compound & space group & case & functional & remark & result & observed \\
\hline
α-caesium chloride & - & - & AM05 & - & cell length a 4.158 Å & a = 4.121 Å (CsCl type, 298 K, X-ray diffraction) \\
TiMn$_{2}$ Laves phase & - & - & MS2 & - & average volume per atom 12.8 Å^3/atom & volume 13.27 Å³/atom (diffraction) \\
beryllium telluride (BeTe) & F-43m & r2SCAN-optimized structure & G0W0 from PBE & - & calculated direct gap E$_{g}$^dir 4.88 eV & smallest direct gap 4.1 eV (zinc blende, 300 K, optical reflection) \\
Ta$_{4}$AlC$_{3}$ MAX phase & - & - & MS2 & the same as without the splitting, since it is a metal in MS2 & highest zone-centre mode frequency (LO/TO splitting included) 728 cm^-1 & - \\